DFT results

With HSE06 hybrid DFT, we obtain for CaMg5Se6 (space group C2/m, #12) (+0.8% biaxial strain in the (100) plane) a calculated Eg (direct) of 3.272 eV, an orientationally averaged effective hole mass (harmonic average) of 0.405 m_e, a strain energy Es of 1.094 meV per atom and an average in-plane normal stress (+ tensile, − compressive) of 1.032 GPa.
With HSE06+D3(BJ), we obtain for C4H12CdI2N4Se4 (space group Fdd2, #43) a calculated Eg (direct) of 3.067 eV.
Calculations on GeSe2 (space group I-42d, #122) (-1% biaxial strain in the (110) plane) with HSE06 hybrid DFT yield a cell parameter a of 6.011 angstrom, a unit-cell parameter c of 9.422 angstrom, a crystal density of 4.499 g/cm3, a mean nearest-neighbour (NN) spacing of 2.366 angstrom, a shortest center-to-vertex distance in the Ge coordination polyhedron of 2.366 angstrom and a maximum first-shell bond length around germanium of 2.367 angstrom. When unstrained GeSe2 (I-42d) is measured, a = 5.731, c = 9.691 Å (powder X-ray diffraction). When unstrained GeSe2 (amorphous) is measured, the density is 4.16 g/cm³ (293 K).
Calculations on Ca6In2O (space group Fm-3m, #225) (-1% biaxial strain in the (110) plane) with HSE06 hybrid DFT yield a calculated band-gap energy of 0.00 eV.